DFT results

iron(III) fluoride (Imma, orthorhombic)
functional: r2SCAN+U
maximum local moment m_max: 4.08 μB
magnetization: 0.00 T
lowest energy among non-FM spin configurations, referenced to FM: -150 meV per magnetic atom
observed: FeF3 (R-3c): saturation magnetisation = 0.004 T (300 K, weak ferromagnetic moment); FeF3 (pyrochlore, Fd-3m): ordered moment = 3.32 μB (for Fe, neutron diffraction)

Cr2O3F (Cc)
functional: r2SCAN+U
maximum local moment m_max: 2.14 μB
magnetization: 0.98 T
magnitude of the spin polarisation P at the Fermi energy: 100 %
lowest energy among non-FM spin configurations, referenced to FM: 58 meV per magnetic atom

brownmillerite-type Ca2MnAlO5
functional: r2SCAN+U
maximum local moment m_max: 3.37 μB
magnetization: 0.43 T
magnitude of the spin polarisation P at the Fermi energy: 100 %
lowest energy among non-FM spin configurations, referenced to FM: 4 meV per magnetic atom

LaFeN2 (P3121, trigonal)
functional: DFT-r2SCAN
maximum local moment m_max: 2.92 μB
magnetization: 0.00 T
lowest energy among non-FM spin configurations, referenced to FM: -716 meV per magnetic atom

RbVF3 (P63mc, hexagonal)
functional: r2SCAN+U
maximum local moment m_max: 2.21 μB
magnetization: 0.00 T
lowest energy among non-FM spin configurations, referenced to FM: -115 meV per magnetic atom

FeCl2·2H2O (Immm, orthorhombic)
functional: HSE06+D3
maximum local moment m_max: 3.40 μB
magnetization: 0.00 T
lowest energy among non-FM spin configurations, referenced to FM: -50 meV per magnetic atom
observed: FeH4(ClO)2 (C2/m): saturation moment per atom = 0.4722 μB (in a saturating field, 4 K, static-field magnetization)

Eu2Ti2O7 (C2/m, monoclinic)
functional: DFT-r2SCAN
maximum local moment m_max: 5.93 μB

Ag7CuAs4O14Cl (Cc, monoclinic)
functional: DFT-r2SCAN
remark: the magnetic order is undecided
maximum local moment m_max: 0.69 μB
magnetization: 0.03 T

MnOF2 (C2/c, monoclinic)
functional: r2SCAN+U
maximum local moment m_max: 2.96 μB
magnetization: 0.79 T
magnitude of the spin polarisation P at the Fermi energy: 100 %
lowest energy among non-FM spin configurations, referenced to FM: 105.9 meV per magnetic atom

Mn2VSbO6 (P21/c, monoclinic)
functional: r2SCAN+U
maximum local moment m_max: 4.20 μB
magnetization: 0.00 T
lowest energy among non-FM spin configurations, referenced to FM: -22 meV per magnetic atom

La2TiVO6 (P21/c)
functional: DFT-r2SCAN
maximum local moment m_max: 1.89 μB
magnetization: 0.00 T
lowest energy among non-FM spin configurations, referenced to FM: -40.6 meV per magnetic atom

Mn4PN5 (C222, orthorhombic)
functional: DFT-r2SCAN
maximum local moment m_max: 3.53 μB
magnetization: 0.00 T
magnitude of the spin polarisation P at the Fermi energy: 0.0 %
lowest energy among non-FM spin configurations, referenced to FM: -314 meV per magnetic atom

EuLu2O4 (Cmcm, orthorhombic)
functional: DFT-r2SCAN
maximum local moment m_max: 6.63 μB
magnetization: 0.00 T
magnitude of the spin polarisation P at the Fermi energy: 0.0 %
lowest energy among non-FM spin configurations, referenced to FM: -4 meV per magnetic atom
observed: EuLu2O4 (Pnma): saturation moment per atom = 1 μB (powder, in a saturating field, 1.8 K, SQUID magnetization to 5 T)

Li2GeVO5 (P4/nmm)
functional: r2SCAN+U
remark: the magnetic order is undecided
maximum local moment m_max: 0.71 μB
magnetization: 0.00 T
lowest energy among non-FM spin configurations, referenced to FM: 0.0 meV per magnetic atom

V2O3F (Imma, orthorhombic)
functional: r2SCAN+U
maximum local moment m_max: 1.47 μB
magnetization: 0.56 T
lowest energy among non-FM spin configurations, referenced to FM: 12 meV per magnetic atom

SrLaCrTaO6 (P21, monoclinic)
functional: DFT-r2SCAN
maximum local moment m_max: 3.00 μB
magnetization: 0.00 T
lowest energy among non-FM spin configurations, referenced to FM: -11 meV per magnetic atom

Ag3Ti2F14 (P-1, triclinic)
functional: r2SCAN+U
maximum local moment m_max: 0.48 μB
magnetization: 0.00 T
lowest energy among non-FM spin configurations, referenced to FM: -36.5 meV per magnetic atom

Na2PuF6 (P3, trigonal)
functional: DFT-r2SCAN
remark: the magnetic order is undecided
maximum local moment m_max: 3.54 μB
magnetization: 0.42 T
lowest energy among non-FM spin configurations, referenced to FM: 0.0 meV per magnetic atom

lithium iron(III) oxide (C2/m, monoclinic)
functional: r2SCAN+U
maximum local moment m_max: 3.96 μB
magnetization: 0.00 T
lowest energy among non-FM spin configurations, referenced to FM: -117 meV per magnetic atom
observed: LiFeO2 (tetragonal, I41/amd): ordered moment = 4.5 μB (for Fe, 77 K)

K2NaOsO6 (Fmm2, orthorhombic)
functional: DFT-HSE06
maximum local moment m_max: 0.82 μB
magnetization: 0.00 T
lowest energy among non-FM spin configurations, referenced to FM: 0.0 meV per magnetic atom

Cs2FeCrCl6 (C2/m, monoclinic)
functional: r2SCAN+U
maximum local moment m_max: 3.58 μB
magnetization: 0.00 T
lowest energy among non-FM spin configurations, referenced to FM: -2 meV per magnetic atom

Cr2BC (Cmcm, orthorhombic)
functional: DFT-r2SCAN
maximum local moment m_max: 1.58 μB
magnetization: 0.43 T
magnitude of the spin polarisation P at the Fermi energy: 25 %
lowest energy among non-FM spin configurations, referenced to FM: 0.0 meV per magnetic atom

Cu2V4O11 (P-1, triclinic)
functional: DFT-r2SCAN
maximum local moment m_max: 0.28 μB
magnetization: 0.00 T
magnitude of the spin polarisation P at the Fermi energy: 100 %
lowest energy among non-FM spin configurations, referenced to FM: -183 meV per magnetic atom

Cs2NiMnCl6 (P-3m1)
functional: r2SCAN+U+rVV10
remark: the magnetic order is undecided
maximum local moment m_max: 4.46 μB
magnetization: 0.00 T
lowest energy among non-FM spin configurations, referenced to FM: -6 meV per magnetic atom

CoCO2Br2 (I-42d, tetragonal)
functional: r2SCAN+rVV10
maximum local moment m_max: 2.46 μB
magnetization: 0.00 T
lowest energy among non-FM spin configurations, referenced to FM: -53 meV per magnetic atom

FeHf4I4 (Ibam)
functional: r2SCAN+rVV10
maximum local moment m_max: 1.96 μB
magnetization: 0.00 T
magnitude of the spin polarisation P at the Fermi energy: 0.0 %
lowest energy among non-FM spin configurations, referenced to FM: -37 meV per magnetic atom

KVOF3 (Amm2)
functional: r2SCAN+rVV10
maximum local moment m_max: 0.73 μB
magnetization: 0.00 T
lowest energy among non-FM spin configurations, referenced to FM: -26 meV per magnetic atom

U2Ir3Si5 (Ibam, orthorhombic)
functional: DFT-r2SCAN
maximum local moment m_max: 2.25 μB
magnetization: 0.00 T
magnitude of the spin polarisation P at the Fermi energy: 0.0 %
lowest energy among non-FM spin configurations, referenced to FM: -25 meV per magnetic atom

uranium oxysulfide (P4/nmm, tetragonal)
functional: DFT-PBE
maximum local moment m_max: 1.65 μB
magnetization: 0.47 T
magnitude of the spin polarisation P at the Fermi energy: 98 %
lowest energy among non-FM spin configurations, referenced to FM: 24 meV per magnetic atom
observed: ordered moment = 1.9 μB (for U, 4.2 K)

LaTiOsO6 (P312, trigonal)
functional: DFT-r2SCAN
maximum local moment m_max: 1.38 μB
magnetization: 0.00 T
lowest energy among non-FM spin configurations, referenced to FM: -7.2 meV per magnetic atom

perovskite SmVO3
functional: DFT-PBE
remark: 4f moments left out
maximum local moment m_max: 1.32 μB
magnetization: 0.00 T
magnitude of the spin polarisation P at the Fermi energy: 0.0 %
lowest energy among non-FM spin configurations, referenced to FM: -6 meV per magnetic atom

Na4NiFe3O8 (C2/m, monoclinic)
functional: DFT-r2SCAN
maximum local moment m_max: 3.90 μB
magnetization: 0.42 T
lowest energy among non-FM spin configurations, referenced to FM: -19 meV per magnetic atom